{"formula": "scandium vanadium telluride ScVTe10", "sg": "#38", "case": "free-standing 2D crystal, 1 layer", "xc": "DFT (LDA)", "maximum atom-resolved spin moment [μ_B]": 0.812}
{"formula": "zinc-blende GaP", "sg": "F-43m", "xc": "GFN1-xTB (tight binding)", "cell volume per atom [Å³/atom]": 23, "expt.": "volume 20.24 Å³/atom (diffraction)"}
{"formula": "Sn5SiC6", "sg": "#157", "case": "N substitutional on C (NC) (site 3 of 3), 1 in 18", "xc": "DFT-PBE", "remark": "doubtful: it includes the strain energy of another functional's geometry", "energy of substitution [eV]": -0.1}
{"formula": "LaRu2P2", "sg": "I4/mmm", "case": "(100) surface, 8.1 Å film", "xc": "DFT (LDA)", "remark": "doubtful: it includes the strain energy of another functional's geometry", "surface energy [J/m2]": 1.9}